Computed values

hexagonal close-packed Lu, uniaxial strain ε = -1% along [0001] by DFT (PBEsol) → in-plane ρλ product 13.53 10⁻¹⁶ Ω m², ρ_0λ along c 5.745 10⁻¹⁶ Ω m², strain energy 0.801 meV atom⁻¹, uniaxial tensile stress (negative in compression) -0.982 GPa
B2 RuAl in Pm-3m, -2% biaxial strain in the (001) plane by DFT (PBEsol) → ρ 8.236 g/cm3, ⟨d_NN⟩ 2.560 Å, min. Al–1NN distance 2.560 Å, longest Al bond length in the first coordination shell 2.560 Å, out-of-plane strain ε_⊥ for the (001) orientation 1.987 %; vs observed: unstrained RuAl (B2, Pm-3m): density 7.95 g/cm³
CsCl-type CsBr in Pm-3m, No. 221 by PBEsol+D3 → m_e* 0.29 mₑ
intermetallic AuIn2 in Fm-3m, No. 225, uniaxial strain ε = +2% along [110] by PBEsol+D3(BJ) → N(E) within ~0.2 eV of E_F 0.349 states/eV per atom, average v_F 11.39 10⁵ m/s
intermetallic NbMo2 in P-3m1, No. 164 by PET-OMAD-S (machine-learned potential) → G_VRH 75.15 GPa, Young's modulus (Voigt–Reuss–Hill average) 202.7 GPa, C11 321.0 GPa, C12 166.0 GPa, C13 187.7 GPa, C33 289.3 GPa
tetragonal CsAuI3 perovskite by DFT (PBEsol) → cell volume per atom 39.6 Å³ per atom; vs observed: volume 41.49 Å³/atom (297 K, diffraction)
cubic Laves phase Au2Bi, under an applied pressure of 2 GPa by DFT (PBEsol) (remark: without LO-TO splitting) → top zone-centre optical mode 196 cm-1
BN in F-43m, No. 216, -1% isotropic strain within the (111) plane by PW91 → direction-averaged hole mass m_h (harmonic mean) 0.525 mₑ, strain energy 4.101 meV atom⁻¹, mean in-plane stress (negative in compression) -10.83 GPa
niobium phosphide NbP in I4_1md, No. 109 by r2SCAN meta-GGA → cell volume per atom 15.9 Å³ per atom
C15 HfW2, uniaxial strain ε = -1% along [111] by DFT (PBEsol) → cell length a 7.532 Å, ρ 16.98 g/cm3, ⟨d_NN⟩ 2.803 Å, min. Hf–1NN distance 3.105 Å, longest Hf bond length in the first coordination shell 3.271 Å, avg. transverse strain ε_T 0.309 %; vs observed: unstrained HfW2 (Cu2Mg type, Fd-3m): density 17.03 g/cm³; unstrained HfW2 (MgCu2 type, Fd-3m): a = 7.556 Å
CsO3Cl in R3m, No. 160 by DFT-LDA → direction-averaged hole mass m_h (harmonic mean) 2.867 mₑ
AlB2N3 in I-4m2, No. 119, +1% isotropic strain within the (100) plane by GW (G0W0 from PBE) → calculated bandgap energy 4.45 eV
hafnium niobium nitride HfNbN2 in P-6m2, No. 187, same cell size and shape as HfWN2 by DFT (PBEsol) → N(E) within ~0.2 eV of E_F 0.410 states/eV per atom, average v_F 3.848 10⁵ m/s, direction-averaged Drude plasma frequency 4.024 eV, ω_p (basal plane) 4.475 eV, free-carrier plasma energy in the c direction 2.920 eV, directionally averaged resistivity–mean free path product 12.67 10⁻¹⁶ Ω m²
zinc-blende ZnSe, under an applied pressure of 1.5 GPa by GW (G0W0 from PBE) → calculated E_g (direct) 2.228 eV; vs observed: ZnSe (zincblende, F-43m) at ambient pressure: band gap 2.82 eV (0 K)
YRh2Si2 in I4/mmm by DFT (PBEsol) → N(E) within ~0.2 eV of E_F 0.425 states/eV per atom, direction-averaged Drude plasma frequency 4.277 eV, ω_p (basal plane) 3.671 eV, free-carrier plasma energy in the c direction 5.286 eV, directionally averaged resistivity–mean free path product 15.20 10⁻¹⁶ Ω m², in-plane ρλ product 18.85 10⁻¹⁶ Ω m²
ordered AlAs0.5Sb0.5 in P-4m2, No. 115 by PBE+D3(BJ) → direction-averaged hole mass m_h (harmonic mean) 0.193 mₑ, G_VRH 33.88 GPa, Young's modulus (Voigt–Reuss–Hill average) 86.05 GPa, C11 114.6 GPa, C12 25.65 GPa